- LiMg₃Pd₄Sb₄ (P4̄3m): r2SCAN cell volume per atom 20.5 Å^3/atom
- Hg₃Th (Fm3̄m): r2SCAN cell volume per atom 24.6 Å^3/atom [measured: Hg3Th (P63/mmc): volume 23.94 Å³/atom (diffraction)]
- B₆Rh₂Ru₄Ta₃ (P1): PBE cell volume per atom 11.4 Å^3/atom
- GeRhTa (Pnma): PBE cell volume per atom 15.6 Å^3/atom
- BeAlF5 (P321): r2SCAN+rVV10 cell volume per atom 11.7 Å^3/atom
- LiMg₂Zr (Fm3̄m): r2SCAN cell volume per atom 21.5 Å^3/atom
- Rh₂SbSc (Fm3̄m): r2SCAN cell volume per atom 16.5 Å^3/atom
- PdSi₃Sr (I4mm): r2SCAN cell volume per atom 18.6 Å^3/atom